{"formula": "MgAg2SnSSe3", "sg": "Cm", "xc": "r2SCAN+SOC", "ΔE_f [eV/atom]": -0.60}
{"formula": "Cd7S2Te5", "sg": "R3m", "xc": "r2SCAN", "volume [A^3/atom]": 32.3}
{"formula": "Ca3Sb2S4Te2", "sg": "R-3m", "xc": "r2SCAN+rVV10", "volume [A^3/atom]": 26.3}
{"formula": "Cu2GeO2", "sg": "C2/c", "xc": "HSE06", "calculated lowest direct bandgap [eV]": 2.687}
{"formula": "CdSnZn2Te4", "sg": "I-4", "case": "uniaxial strain ε = +1.5% along [001]", "xc": "PET-OMat-S (machine-learned potential)", "remark": "without LO-TO splitting", "highest Γ-point phonon frequency [cm-1]": 159}
{"formula": "BaNiSn3", "sg": "I4mm", "xc": "AM05", "calculated band gap [eV]": 0.00}
{"formula": "GaAl3Sb2As2", "sg": "Pmm2", "xc": "LDA", "remark": "doubtful", "effective mass of electrons [m₀]": 0.15}
{"formula": "NbNi2Ga", "sg": "P4/mmm", "xc": "HSE06", "calculated band gap [eV]": 0.00, "lab value": "NbNi2Ga (Fm-3m): band gap 0 eV (a metal, no gap)"}
{"formula": "CoNiAgCu", "sg": "Pmm2", "xc": "HSE06", "remark": "without LO-TO splitting", "highest Γ-point phonon frequency [cm-1]": 220}
{"formula": "LaAuPb", "sg": "P63mc", "xc": "r2SCAN", "C44 [GPa]": 42.11, "Poisson's ratio ν_H in the Hill approximation": 0.289, "aggregate compressional wave velocity V_P [km/s]": 3.201, "polycrystalline shear wave velocity [km/s]": 1.745, "elastic Debye temperature θ_D [K]": 192.3}
{"formula": "ZrW2S6", "sg": "C2/m", "xc": "r2SCAN+D3(BJ)", "mass density [g/cm^3]": 6.085, "⟨d_NN⟩ [angstrom]": 2.442, "unit cell dimension a [angstrom]": 12.22, "lattice parameter b [angstrom]": 3.341, "c [angstrom]": 9.920, "conventional unit cell angle β [deg]": 118.7}
{"formula": "BiIn2SbTe6", "sg": "Pm", "case": "+1.5% biaxial strain in the (001) plane", "xc": "LDA", "remark": "doubtful: the gap is so narrow that the bands may be crossed or inverted", "calculated band gap [eV]": 0.11}